Computed values

According to HSE06, a neutral Sr-site vacancy (V_Sr) in SrCaF4 (P4/mmm, tetragonal) (48-atom host supercell) has a calculated largest E_g near the Fermi energy of 8.357 eV, a calculated ε(lowest unoccupied) − ε(highest occupied) of 0.357 eV, a total magnetic moment per cell of 2 Bohr magnetons and a largest local magnetic moment (spin contribution) of 0.227 Bohr magnetons.
According to AM05, W substituting for Ta (W_Ta) in TaNb3C3 (R3m, rhombohedral) (site fraction 1/4) has a mean density of states in a window of roughly ±0.4 eV centred on E_F of 0.391 states/eV per atom.
At the LDA level, the (111) antifluorite potassium chloroplatinate surface (slab thickness = 5.8 Å) shows a surface energy of 0.19 J m-2.
At the PBEsol level, Mg2CeLa (Fm-3m, cubic) shows a cell parameter a of 7.697 Å, a calculated density of 4.772 g/cm3, a mean nearest-neighbour distance of 3.333 Å and a separation of the closest pair of atoms of 3.333 Å.
According to PBEsol, Al substituting for Si (Al_Si) in WSiC2 (P63mc, hexagonal) (site fraction 1/8) has a substitution energy of 0.34 eV.
According to PBE, Mn3Cu3Sn2 (Amm2) has a formation energy from the elements of 0.12 eV atom⁻¹.
At the optB86b-vdW level, a (111) film of Au3Cu (about 9 Å thick) shows a workfunction of 5.21 eV.
According to PBEsol, the (001) cadmium monoantimonide surface (Pbca, orthorhombic) (slab thickness = 8.5 Å) has a mean nearest-neighbour distance of 2.787 Å, a z_max − z_min of the slab's atomic positions of 6.395 Å and a separation of the closest pair of atoms of 2.762 Å.
At the SCAN level, the (001) B1 rubidium bromide surface (slab thickness = 13.6 Å) (remark: doubtful: it includes the strain energy of another functional's geometry) shows a surface energy of 0.12 J m-2.
According to PBE0@PBE, the (10-10) layered hexagonal aluminium nitride surface (slab thickness = 8.6 Å) has a calculated energy gap of 3.77 eV. Measurements on bulk AlN (hexagonal) find a band gap of 6.2 eV (300 K, direct).
At the HSE06@PBE level, an ultrathin sheet of MoSSe shows a calculated largest E_g near the Fermi energy of 1.959 eV and a calculated ε(lowest unoccupied) − ε(highest occupied) of 1.959 eV.
At the revTPSS level, Y substituting for Zr (Y_Zr) in t-zirconium oxide (site fraction 1/8) shows a calculated largest E_g near the Fermi energy of 4.221 eV and a calculated ε(lowest unoccupied) − ε(highest occupied) of 0.000 eV. Experiment gives undoped ZrO2 (tetragonal, P42/nmc) a band gap of 5.8 eV.
According to revPBE+D3(BJ), the (10-10) Mg4PBr5 surface (P-62m, hexagonal) (slab thickness = 6.8 Å) has an electron affinity (EA) of 3.26 eV.
According to PBEsol, a (11-20)-oriented film of MgZnSe2 (about 8 Å thick, with oxygen in place of the outermost selenium) has an IP of 5.69 eV.
At the HSEsol level, a neutral Si antisite on the Ge site (Si_Ge) in SiGe (P-3m1, trigonal) (36-atom host supercell) shows a calculated largest E_g near the Fermi energy of 0.825 eV and a calculated ε(lowest unoccupied) − ε(highest occupied) of 0.825 eV. Experiment gives Si0.5Ge0.5 (alloy, amorphous) an optical gap of 1.43 eV (film, hydrogenated a-Si,Ge:H, about 50 at.% Ge, magnetron sputtered, Tauc plot).
At the PBE level, a neutral Si-on-Co antisite in CoNi2Si6 (P-3m1) (36-atom cell) shows an avg. 1NN radial relaxation around the defect (+ outward, − inward) of 0.121 Å and a largest displacement of a host atom of 0.135 Å.
According to PBE, the (110) β-gallium(III) nitride surface (slab thickness = 11.2 Å) has an electron affinity (EA) of 4.31 eV. When GaN (P63mc) is measured, the electron affinity is 4.11 eV (n-type).
At the RPBE level, the (100) surface of CoCu2 (C2/m) (6.1 Å film) shows a mean density of states in a window of roughly ±0.2 eV centred on E_F of 0.987 states/eV per atom, a spin polarization P close to the Fermi level of -66.34 % and a largest local magnetic moment (spin contribution) of 1.551 Bohr magnetons.
At the PET-OMAD-S (machine-learned potential) level, Pb substituting for Ga (Pb_Ga) (site 3 of 4) in Li2Ga2AlGe (P1, triclinic) (site fraction 1/8) shows a substitution energy of 0.63 eV.
At the TPSS level, Pb substituting for Sc (Pb_Sc) in lutetium scandium oxide (P3m1, trigonal) (site fraction 1/6) (remark: doubtful) shows a total magnetic moment per cell of 0.125 Bohr magnetons and a largest local magnetic moment (spin contribution) of 0.035 Bohr magnetons.
According to WC, the (11-20) Be3ZnS2Se2 surface (R3m, rhombohedral) (slab thickness = 3.6 Å) has an IP of 6.62 eV.
According to PBE, the (100) CoNiAl2 surface (I4/mmm, tetragonal) (slab thickness = 6.1 Å) has a mean density of states in a window of roughly ±0.2 eV centred on E_F of 0.608 states/eV per atom and a largest local magnetic moment (spin contribution) of 0.001 Bohr magnetons.
According to LDA, the (100) tetragonal hafnium dioxide surface (slab thickness = 5.3 Å) has an IP of 4.84 eV.
At the PBE level, dilithium carbonate (C2/m, monoclinic) shows a V/N of 9.4 Å³/atom. In experiments on Li2CO3 (C2/c), the volume is 9.73 Å³/atom (diffraction).
At the PW91 level, the (001) IrPt4 surface (I4/m, tetragonal) (slab thickness = 5.9 Å) shows a workfunction of 5.74 eV.
According to PBE, the (11-20) SnSi3C2Ge2 surface (P3m1, trigonal) (slab thickness = 3.6 Å) has a mean nearest-neighbour distance of 1.976 Å, a z_max − z_min of the slab's atomic positions of 2.913 Å and a separation of the closest pair of atoms of 1.791 Å.
According to revPBE+D3(BJ), the (001) surface of CdO (Fm-3m) (20.9 Å film) (remark: doubtful) has a workfunction of 4.56 eV.
According to PET-OMAD-S (machine-learned potential), the (100) Ta2WMo2 surface (C2/m, monoclinic) (slab thickness = 13.0 Å) has a surface energy of 3.11 J m-2.
According to PET-OMat-S (machine-learned potential), the (11-20) GaAlNAs surface (P3m1, trigonal) (slab thickness = 5.3 Å) has a surface energy of 0.36 J m-2.
According to LDA, a (001) film of TiO2 (about 9 Å thick) has an IP of 6.76 eV.
At the PBEsol level, Sc3Cd2AgSn3 (Amm2, orthorhombic) shows a mean bond length at the Cd site for 12-fold coordination of 3.150 Å.
At the HSE06 level, the (010) CdZnSe2 surface (Cm, monoclinic) (slab thickness = 4.1 Å) shows an electron affinity (EA) of 3.17 eV.